DFT results

Ga2TeSe (space group P6_3mc), 2D slab, N = 2 layers
functional: HSE06+D3
remark: doubtful
electron affinity χ: 4.22 eV

Sr3NBi (space group P6_3/mmc), (11-20) facet, d_slab = 10.9 Å
functional: HISS+SOC
electron affinity χ: 2.47 eV

Cd4ZnS4Se (space group R3m), (11-20) surface, 8.2 Å film
functional: r2SCAN meta-GGA
electron affinity χ: 4.09 eV

Ag2TeI4 (space group I4/m), (100) facet, d_slab = 16.0 Å
functional: DFT (PBEsol)
electron affinity χ: 4.98 eV

SnSe (space group I4/m), (100) facet, d_slab = 11.4 Å
functional: r2SCAN meta-GGA
electron affinity χ: 3.77 eV
observed: SnSe (orthorhombic (GeS-type, Pnma)): electron affinity 4.03 eV ((100) face, photoemission plus optical absorption)

AgHg2BSe4 (space group I-4), (100) facet, d_slab = 11.5 Å
functional: DFT-LDA
electron affinity χ: 5.03 eV

KScO2 (space group P6_3/mmc), (11-20) facet, d_slab = 4.8 Å
functional: r2SCAN+D3(BJ)
electron affinity χ: 0.94 eV

Na3Sr3Sb2Bi, (10-10)-oriented film, ~14 Å thick, indexed on the ordered crystal's axes, outermost Sr replaced by Ca
functional: DFT (PBEsol)
electron affinity χ: 2.69 eV

Rb2PoCl6 (space group I4/m), (101) facet, d_slab = 6.0 Å
functional: HSE06 hybrid DFT
electron affinity χ: 2.98 eV

Cu2SnSSe2 (space group Cmc2_1), (110) facet, d_slab = 17.6 Å
functional: optPBE-vdW
electron affinity χ: 5.02 eV

In2AlPAs2 (space group I-4m2), (100) facet, d_slab = 4.2 Å
functional: SCAN+rVV10
electron affinity χ: 3.57 eV

Pb2CdO2I2, substitutional N on the O site in a sheet, on 1 of 10 sublattice sites
functional: HISS
electron affinity χ: 4.63 eV

BaHfSe3 (space group Cmcm), (001) facet, d_slab = 10.4 Å
functional: WC
electron affinity χ: 3.55 eV

Tl4InI5 (space group Immm), (010) facet, d_slab = 10.3 Å
functional: r2SCAN meta-GGA
electron affinity χ: 2.82 eV

InSbSe2 (space group R-3m), (10-10) facet, d_slab = 9.6 Å
functional: HSE12s
electron affinity χ: 4.05 eV

TiS2 (space group P6_3mc), 2D slab, N = 5 layers
functional: r2SCAN meta-GGA
remark: doubtful: the smearing may have much effect on the result
electron affinity χ: 5.84 eV